Within GGA-PBE, Ge1 Si3 Ti2 [#21] is found to have a computed VBM–CBM gap of 0.00 eV.
Fe2Co3Pt [Cmmm] (-0.8% biaxial strain in the (100) plane) was studied in EAM (force field), where its cell volume per atom equals 11.3 Å³/atom.
the lead ruthenium titanium oxide PbRu2TiO6 [#146] was studied in CHGNet 0.3.0 (machine-learned potential), where its wavenumber of the lowest-lying optical phonon at the Brillouin zone centre (negative if imaginary) equals 70.71 cm^-1.
Within HSE, P2 Si1 Zn1 [#25] (remark: doubtful: it includes the strain energy of another functional's geometry) is found to have an energy relative to the ordered I-42d structure of 54.28 meV per atom.
Ge1 O8 Zr3 [#10] (on the lattice of Sn3GeO8) was studied in GGA-PBE, where its bulk modulus B equals 228 GPa.
intermetallic Ni2CuSn [#38] was studied in DFT-LDA (remark: doubtful: it includes the strain energy of another functional's geometry), where its E_f equals -0.13 eV per atom.
Na [#139] was studied in r2SCAN+SOC, where its density of states N(E) averaged over approximately EF ± 0.2 eV equals 0.442 states/eV per atom, its average vF equals 11.16 10⁵ m/s, its isotropic shear modulus μ (Hill approximation) equals 2.80 GPa, its VRH Young's modulus equals 7.48 GPa, its elastic modulus C11 equals 8.54 GPa and its elastic modulus C12 equals 7.39 GPa. Experimentally, Na (bcc, Im-3m) has a shear modulus of 2.53 GPa (298 K) and a Young's modulus of 6.8 GPa (298 K).
PbTiO3 [P63/mmc] (on the lattice of BaTiO3) was studied in GGA-PBEsol, where its mean distance to the closest neighbouring atom equals 2.082 Å and its mean Pb-site bond distance (CN = 12) equals 2.875 Å.
Within GGA-PBE, TiO2-II (+1.5% biaxial strain in the (100) plane) (remark: doubtful) is found to have an effective mass of electrons of 1.99 mₑ. Experiment gives unstrained TiO2 (anatase, I41/amd) an electron mass of 1 m_e (approximate).
Within PET-OMAD-S (machine-learned potential), C2 Hf1 N2 Ti3 [#25] is found to have a bulk modulus B of 253 GPa.
CdZnSe2 [R3m] was studied in DFT-LDA, where its cell volume per atom equals 24.4 Å³/atom.
Pt8Ge3Si5 [Pm] (+1% uniaxial strain along [100]) was studied in r²SCAN, where its density of states N(E) averaged over approximately EF ± 0.4 eV equals 0.256 states/eV per atom, its ΔE vs. the undeformed cell equals 0.971 meV per atom and its uniaxial stress (tension positive) equals 1.623 GPa.
LaSbN2I2 [Pmm2] was studied in DFT-LDA (remark: doubtful: it includes the strain energy of another functional's geometry), where its E_f equals -0.63 eV per atom.
MnNi2 [I4/mmm] was studied in LAK (remark: not the ground state), where its computed VBM–CBM gap equals 0.00 eV.
3R-NbS2 [R3m] was studied in PBE+D3(BJ), where its ρ_calc equals 4.703 g/cm3, its mean distance to the closest neighbouring atom equals 2.464 Å, its a equals 3.300 Å, its c lattice constant equals 17.64 Å and its mean Nb-site bond distance (CN = 6) equals 2.465 Å. As measured, it has a density of 4.4 g/cm³ (rhombohedral, 298 K) and a = 3.33, c = 17.891 Å (rhombohedral).
Within PBE+D3(BJ), Bi1 Sb1 Te3 [#160] is found to have a cell volume per atom of 32.3 Å³/atom.
Na3AgNiO3 [Cc] was studied in PBE+U, where its net magnetic moment μ equals 0.25 Bohr magnetons per atom.
Within GGA-PBE, cubic perovskite SrRuO3 (at 5 GPa) is found to have a cell volume per atom of 12.1 Å³/atom. Experimentally, SrRuO3 (Pnma) at ambient pressure has a volume of 12.08 Å³/atom (diffraction).
Within PBE0@PBE, 2H-AlP is found to have a computed VBM–CBM gap of 3.31 eV. Experiment gives AlP (F-43m) a band gap of 2.5 eV.
the tantalum niobium phosphide TaNbP2 [#1] (Cm order) was studied in GGA-PBEsol, where its energy relative to the ordered Pc structure equals -0.168 meV per atom.
Within GGA-PBE, the barium lanthanum ruthenium oxide Ba2LaRuO6 [#148] is found to have a cell volume per atom of 16.0 Å³/atom. Experimentally, Ba2LaRuO6 (P-1) has a volume of 15.59 Å³/atom (diffraction).
the platinum palladium nickel germanide PtPd2NiGe4 [#6] was studied in PET-OMat-S (machine-learned potential), where its E_f equals -0.40 eV per atom.
Within WC, D022 TiAl3 [I4/mmm] (-1.6% uniaxial strain along [110]) is found to have a density of states N(E) averaged over approximately EF ± 0.2 eV of 0.425 states/eV per atom and an average vF of 4.710 10⁵ m/s.
Within PBE+D3(BJ), the indium gallium selenide In3GaSe4 [#156] (+1% uniaxial strain along [11-20]) is found to have a cell volume per atom of 28.4 Å³/atom.
Within GGA-PBEsol, Bi1 Ge1 Sb1 Se4 [#119] (at 4 GPa) is found to have a relative change in volume ΔV/V0 of -5.974 %.
Within r²SCAN, Bi1 Pb1 Sb1 Te4 [#119] (at 4 GPa) is found to have an a of 6.140 Å, a c lattice constant of 12.25 Å, a ρ_calc of 7.539 g/cm3, a mean distance to the closest neighbouring atom of 3.053 Å, a minimum distance from Te to its nearest neighbors of 3.029 Å and a d_max from Te to its first coordination shell of 3.095 Å.
Al4 As1 P3 [#160] (+1% uniaxial strain along [11-20]) was studied in GGA-PBEsol, where its c lattice constant equals 76.38 Å, its ρ_calc equals 2.706 g/cm3, its mean distance to the closest neighbouring atom equals 2.378 Å, its minimum distance from Al to its nearest neighbors equals 2.369 Å, its d_max from Al to its first coordination shell equals 2.454 Å and its average transverse strain equals -0.265 %.
O6 Si2 Zr1 [#71] was studied in DFT-LDA (remark: doubtful: it includes the strain energy of another functional's geometry), where its E_f equals -2.54 eV per atom.
the lithium tantalum niobium oxide Li2TaNbO6 [#146] (-2% uniaxial strain along [0001]) was studied in GLLB-SC (remark: doubtful), where its direction-averaged hole mass mh (harmonic mean) equals 2.882 mₑ.
the potassium lanthanum ruthenium oxide KLaRu2O6 [#123] was studied in MACE-MPA-0 (machine-learned potential), where its E_f equals -1.84 eV per atom.
Mn4SeTe3 [Pmm2] (+5.4% shear strain between [100] and [001]) was studied in rev-vdW-DF2, where its net magnetic moment μ equals 0.00 Bohr magnetons per atom.
Within DFT-LDA, the lead zirconium tin oxide Pb2ZrSnO6 [#160] (+1.6% biaxial strain in the (0001) plane) (remark: doubtful) is found to have a ΔE vs. the undeformed cell of 5.629 meV per atom.